1. orthorhombic CaSeO4 [Cmcm, #63]: PBEsol (remark: without LO-TO splitting) highest-frequency Γ mode without LO–TO splitting 879 cm-1
2. alpha-cristobalite SiO2 [P41212]: r2SCAN (remark: without LO-TO splitting) highest-frequency Γ mode without LO–TO splitting 1199 cm-1 [observed: highest zone-centre phonon 1196 cm⁻¹ (powder, infrared spectroscopy)]